DFT results

[DFT-PBE] ScZrCoNiGa2 (Pmn2_1), no spin: average volume per atom = 15.8 Å^3/atom
[DFT (r2SCAN)] Cs2LiFe(CN)6 (Fm-3m): average volume per atom = 18.2 Å^3/atom; vs measured: volume 18.46 Å³/atom (diffraction)
[DFT-PBE] PdIrF8 (palladium iridium fluoride) (P42_12): average volume per atom = 21.1 Å^3/atom
[DFT (r2SCAN)] ScZr8In (P21/m): average volume per atom = 23.2 Å^3/atom
[DFT (r2SCAN)] Sr3Os2Tc2O12 (strontium osmium technetium oxide) (Cm): average volume per atom = 12.6 Å^3/atom
[DFT-PBE] VNiB2 (vanadium nickel boride) (Pnma): average volume per atom = 8.7 Å^3/atom
[r²SCAN+rVV10] LuPaSe4 (lutetium protactinium selenide) (P2/c): average volume per atom = 29.3 Å^3/atom
[DFT (r2SCAN)] Co2ZnGa4Ge (C2/m): average volume per atom = 15.2 Å^3/atom
[DFT-PBEsol] Cr4CoAs4 (chromium cobalt arsenide) (I4/m): average volume per atom = 13.7 Å^3/atom
[optB88-vdW] ordered PdSe1.5S0.5 (P2_1): average volume per atom = 21.8 Å^3/atom
[DFT (r2SCAN)] CsKAu2S4 (P4/m): average volume per atom = 27.2 Å^3/atom
[hybrid DFT (HSE06)] CuAu-ordered CuInS2 (P-4m2): average volume per atom = 21.5 Å^3/atom; vs measured: CuInS2 (I-42d): volume 21.22 Å³/atom (diffraction)
[DFT (r2SCAN)] Be10Al2C5N2 (R3m): average volume per atom = 7.5 Å^3/atom
[r²SCAN+rVV10] Rb2AgIrBr6 (rubidium silver iridium bromide) (P-3m1): average volume per atom = 31.1 Å^3/atom
[DFT-PBE] MgBe2F6 (I-42m): average volume per atom = 22.0 Å^3/atom
[r²SCAN+rVV10] YKrCl3 (Pm-3m): average volume per atom = 29.4 Å^3/atom
[r²SCAN+rVV10] Rb2O (dirubidium oxide) (Pnma): average volume per atom = 23.0 Å^3/atom; vs measured: Rb2O (Fm-3m): volume 25.52 Å³/atom (diffraction)
[r²SCAN+U] hexagonal Cs2AgCrCl6: average volume per atom = 28.1 Å^3/atom
[DFT (r2SCAN)] Ti2Cd3C (P63/mmc): average volume per atom = 16.9 Å^3/atom
[DFT-PBE] Rb2Gd3AsS4 (P6_3/mmc): average volume per atom = 28.1 Å^3/atom
[r²SCAN+D4] (SCl3)(SO3Cl) (P3): average volume per atom = 25.5 Å^3/atom
[DFT (r2SCAN)] MgCo4P (magnesium cobalt phosphide) (R3m): average volume per atom = 11.7 Å^3/atom
[rev-vdW-DF2] orthorhombic germanium(II) selenide: average volume per atom = 23.9 Å^3/atom; vs measured: volume 22.91 Å³/atom (diffraction)
[DFT (r2SCAN)] Ag2B3AsS8 (P-4): average volume per atom = 18.2 Å^3/atom
[DFT-PBE] HfTa2V6 (Imma): average volume per atom = 15.5 Å^3/atom
[DFT (r2SCAN)] Ni20AlB14 (Fm-3m): average volume per atom = 8.5 Å^3/atom
[DFT (r2SCAN)] CaZr2N2 (R-3m): average volume per atom = 15.7 Å^3/atom
[DFT-PBE] Ti-Nb-Mo compound Ti2NbMo (Fm-3m): average volume per atom = 16.6 Å^3/atom
[r²SCAN+D3] CuNBr (P-3m1): average volume per atom = 21.3 Å^3/atom
[DFT (r2SCAN)] Y-Ni-Pd compound YNi4Pd (F-43m): average volume per atom = 13.6 Å^3/atom
[r²SCAN+U] Fe7V3O16 (Cm): average volume per atom = 10.7 Å^3/atom
[r²SCAN+U] Pb2NiWO6 (Fm-3m): average volume per atom = 12.6 Å^3/atom